{"formula": "Al5CuY3", "sg": "P-62m", "xc": "GGA-PBEsol", "resistivity at 300 K [μΩ cm]": 38.1}
{"formula": "Rh2RuCuZr8", "sg": "I4/mmm", "xc": "GGA-PBEsol", "density of states within about 0.4 eV of the Fermi level [states/eV per atom]": 0.787, "shear modulus (Hill average) [GPa]": 55.01, "Young's modulus (Hill average) [GPa]": 146.1, "highest zone-centre vibration of the computed cell [cm⁻¹]": 226.6, "energy of mixing from Zr4RuRh and Zr4CuRh in the P4/mmm structure [meV/atom]": 0.776, "Poisson's ratio (Hill average)": 0.328}
{"formula": "Pt2TiSe4Te2", "sg": "P-3m1", "case": "+2% uniaxial strain along [11-20]", "xc": "HSE06+D3(BJ)", "magnetic moment [μB/atom]": 0.04}
{"formula": "hafnium(IV) telluride", "sg": "P63mc", "case": "at 3 GPa", "xc": "r2SCAN+D3(BJ)", "lattice constant a [Å]": 3.889, "lattice constant c [Å]": 13.12, "density [g/cm³]": 8.383, "mean distance to the nearest neighbour [Å]": 2.851, "shortest distance from Hf to its first shell of neighbours [Å]": 2.848, "longest distance from Hf to its first shell of neighbours [Å]": 2.857}
{"formula": "IrMgP", "sg": "P-6m2", "xc": "HSE", "remark": "doubtful", "mean Fermi velocity [10⁵ m/s]": 7.455}
{"formula": "InNaLi2Cl6", "sg": "R3", "case": "-2.4% biaxial strain in the (10-10) plane, other dimensions held", "xc": "GW (G0W0@HSE06)", "calculated band gap [eV]": 6.87}
{"formula": "GeSi8C", "sg": "R3m", "xc": "MACE-MPA-0 (machine-learned potential)", "formation energy [eV/atom]": 0.19}
{"formula": "zinc silicon diarsenide", "sg": "R3m", "xc": "WC", "calculated band gap [eV]": 0.00, "experimental value": "ZnSiAs2 (I-42d): band gap 1.7 eV"}
{"formula": "copper(I) tetracyanoborate", "sg": "P-43m", "case": "-2.4% biaxial strain in the (001) plane, other dimensions held", "xc": "GGA-PBEsol", "static dielectric constant": 3.5}
{"formula": "Pb5Se4Te", "sg": "R3m", "xc": "DFT-LDA", "volume [Å³/atom]": 30.6}
{"formula": "magnesium hexafluorogermanate", "sg": "Fm-3m", "xc": "WC", "remark": "doubtful", "hole mass (harmonic mean over directions) [m_e]": 2.717}
{"formula": "tetragonal strontium hafnium oxide", "case": "+3% biaxial strain in the (001) plane, other dimensions held", "xc": "r²SCAN", "mean distance to the nearest neighbour [Å]": 2.218, "shortest distance from Hf to its first shell of neighbours [Å]": 2.074, "longest distance from Hf to its first shell of neighbours [Å]": 2.124}